Computed values

With MACE-MPA-0 (machine-learned potential), we obtain for rhombohedral potassium niobate (#160) a volume of 14 Å³ per atom. As measured, KNbO3 (P4mm) has a volume of 12.98 Å³/atom (diffraction).
With PET-OMAD-S (machine-learned potential), we obtain for Li2F (P-3m1) (+1.6% uniaxial strain along [11-20]) a volume of 12 Å³ per atom.
Calculations on Sr2TiSnO6 (I4/m) with DFT (LDA) yield a volume of 12 Å³ per atom.
Calculations on monoclinic EuB2S4 (#14) with PBE+U yield a volume of 19 Å³ per atom. In experiments on it, the volume is 18.42 Å³/atom (diffraction).
Calculations on monoclinic CaBeO4 (#14) with MACE-MPA-0+D3(BJ) (machine-learned potential) yield a volume of 10 Å³ per atom.
Calculations on GaAlS3 (Cc) (-1.5% biaxial strain in the (001) plane) with DFT (r2SCAN) yield a volume of 21 Å³ per atom.
With RPBE, we obtain for zinc-blende beryllium sulfide a volume of 15 Å³ per atom.
Calculations on rhombohedral HfZr2NbN4 (#160) (-1.5% [0001] uniaxial strain) with MACE-MPA-0 (machine-learned potential) yield a volume of 12 Å³ per atom.
Calculations on orthorhombic GeSi3O8 (#71) (+2.25% (001) biaxial strain) with DFT (PBE) yield a volume of 9 Å³ per atom.
Calculations on Li13Sn5 (P-3m1) (+1.6% uniaxial strain along [1-100]) with DFT (r2SCAN) yield a volume of 18 Å³ per atom. In experiments on unstrained Li13Sn5 (P-3m1), the volume is 18.20 Å³/atom (diffraction).
Calculations on tetragonal Mn2PtNi5 (#123) with DFT (PBEsol) yield a volume of 11 Å³ per atom.
With PBE+D3, we obtain for trigonal selenium (-1.2% (10-10) biaxial strain) a volume of 25 Å³ per atom. When unstrained Se (P3121) is measured, the volume is 26.10 Å³/atom (diffraction).
With DFT (PBE), we obtain for InCuNiSn (F-43m) a volume of 18 Å³ per atom.
Calculations on orthorhombic In2PAs (#25) with PET-OMAD-S (machine-learned potential) yield a volume of 27 Å³ per atom.
With rev-vdW-DF2, we obtain for trigonal MoSnS4 (#164) a volume of 20 Å³ per atom.
Calculations on trigonal MnFe2Ni9 (#164) (+3% [11-20] uniaxial strain) with MEAM (force field) yield a volume of 11 Å³ per atom.
Calculations on rhombohedral Ga2Al3P3As2 (#160) (+0.75% [0001] uniaxial strain) with GFN1-xTB (tight binding) yield a volume of 22 Å³ per atom.
Calculations on tetragonal CuSn2ZnO4 (#129) with PBE+D3(BJ) yield a volume of 15 Å³ per atom.
Calculations on trigonal In4Te2SeS (#156) with PET-OMat-S+D3(BJ) (machine-learned potential) yield a volume of 32 Å³ per atom.
With MACE-MPA-0 (machine-learned potential), we obtain for trigonal VWCrN3 (#156) a volume of 9 Å³ per atom.
With DFT (PBE), we obtain for RuCoNiSi6 (Imm2) (at 4 GPa) a volume of 13 Å³ per atom.
With PET-OMat-S (machine-learned potential), we obtain for monoclinic Ge6SSe3Te2 (#12) (under 3 GPa) a volume of 23 Å³ per atom.
Calculations on hexagonal cadmium sulphide with DFT (PBE) yield a volume of 27 Å³ per atom. When it is measured, the volume is 25.12 Å³/atom (diffraction).
Calculations on tetragonal thoria (#136) with SevenNet-l3i5 (machine-learned potential) yield a volume of 18 Å³ per atom. When ThO2 (Fm-3m) is measured, the volume is 14.63 Å³/atom (diffraction).